Calculated properties

manganese arsenide (Mn3As) (P6322)
functional: r²SCAN
remark: not the ground state
computed bandgap energy: 0.00 eV

C14N2H6SeS (P1), at 4.5 GPa
functional: HSE06+D3(BJ)
computed bandgap energy: 2.02 eV

C8H16N2O8S2 (P-1), -1.5% uniaxial strain along [001]
functional: r²SCAN+rVV10
computed bandgap energy: 3.66 eV

BeTe (F-43m), +1.6% biaxial strain in the (111) plane, other dimensions held
functional: HSE
computed bandgap energy: 2.65 eV
expt.: unstrained BeTe (zinc blende, F-43m): band gap 2.8 eV (300 K, indirect, optical reflection)

strontium magnesium chromium oxide (SrMgCr2O8) (I-4m2)
functional: SCAN+rVV10
computed bandgap energy: 2.44 eV

Na2ScRuO6 (P4/mmm), P4/mmm order with 67% unlike pairs
functional: r²SCAN
computed bandgap energy: 0.00 eV

3C-SiC, +2% biaxial strain in the (111) plane, other dimensions held
functional: PBE0
computed bandgap energy: 2.96 eV
expt.: unstrained SiC (3C, F-43m): band gap 2.2 eV (298 K)

KS3 (C2)
functional: B1WC
computed bandgap energy: 2.78 eV

PbGe2SSe2 (Imm2)
functional: revPBE0
computed bandgap energy: 1.32 eV

Au-In compound AuIn2 (I4/mcm)
functional: HSE12s
computed bandgap energy: 0.00 eV
expt.: AuIn2 (Fm-3m): band gap 0 eV (a metal, no gap)

CsHg4Bi3 (P4/mmm)
functional: HSE
computed bandgap energy: 0.00 eV

Ru-Mo-Ni compound Ru3Mo3Ni2 (P4mm)
functional: HSE
computed bandgap energy: 0.00 eV

calcium nickel silicide (CaNiSi2) (P63/mmc), -1% uniaxial strain along [0001]
functional: PBEsol+DMFT
computed bandgap energy: 0.00 eV

barium manganese tungsten oxide (BaMnWO6) (P312)
functional: WC
computed bandgap energy: 1.56 eV

In2Ge2Te7 (C2/m)
functional: LDA
computed bandgap energy: 0.00 eV

AgSbS2 (Pnma), +1% biaxial strain in the (010) plane, other dimensions held
functional: HSE
computed bandgap energy: 1.92 eV
expt.: unstrained AgSbS2 (miargyrite, monoclinic, Cc): band gap 1.72 eV (powder, diffuse reflectance spectroscopy)